We ran PBE on CuZnSe$_2$(11-20) [R3m] (4.0-Å-thick slab) and found that its computed band gap is 0.00 eV. When Cd0.25Zn0.75S (alloy, P63mc) is measured, the band gap is 3.2 eV (film, optical absorption). When CdZn$_3$S$_4$ [P3m1] is calculated with PBE+D3(BJ), the computed band gap is 1.69 eV. When tetragonal HfH$_2$(100) (3.5-Å-thick slab) is calculated with PBE+SOC, the computed band gap is 0.00 eV. We ran HSE06 on a sheet of Hf$_3$S$_5$Te and found that its computed band gap is 0.80 eV. When a (111) film of Co (ca. 10 Å thick, outermost cobalt exchanged for ruthenium) is calculated with PBE, the computed band gap is 0.00 eV. When the (110) surface of K2Se3 [Cmc21] (12.0 Å film) is calculated with HSE06@PBE, the computed band gap is 1.73 eV. We ran HSEsol on Ga2Sc3N5 [C2/m] and found that its computed band gap is 2.17 eV. We ran LDA on a (101) film of TiO$_2$ (ca. 10 Å thick, outermost oxygen exchanged for selenium) and found that its computed band gap is 0.85 eV. When BeF$_2$ [P6$_2$22] is calculated with GLLB-SC, the computed band gap is 14.60 eV. When a freestanding sheet of AsSbCl₃I₃ [P3] (1 ML) is calculated with r²SCAN+D3(BJ), the computed band gap is 3.17 eV. We ran WC on TaNiAl$_2$(100) [I-4m2] (7.5-Å-thick slab) and found that its computed band gap is 0.00 eV. In the lab, bulk HfO2 (amorphous) shows a band gap of 5.7 eV (electron energy loss spectroscopy). We ran HSE06@PBE on HfO$_2$(001) [Pbca] (15.1-Å-thick slab) and found that its computed band gap is 5.05 eV. We ran LAK on Cs$_2$PtC$_2$(11-20) [P-3m1] (8.6-Å-thick slab) and found that its computed band gap is 0.59 eV. Measurements on SnSeS (alloy, P-3m1) find a band gap of 1.59 eV (nanostructure, diffuse reflectance). When the (110) surface of SnSeS [Imma] (5.3 Å film) is calculated with PBE, the computed band gap is 1.02 eV. In the lab, bulk SiO2 (P42/mnm) shows an optical gap of 8.75 eV (single crystal, 290 K, optical absorption threshold). When the (110) surface plane of stishovite (SiO$_2$) (14.8-Å-thick slab) is calculated with HSE06@PBE, the computed band gap is 6.00 eV. When the (110) surface of ZrTiSi4 [F222] (6.4 Å film) is calculated with LDA, the computed band gap is 0.00 eV.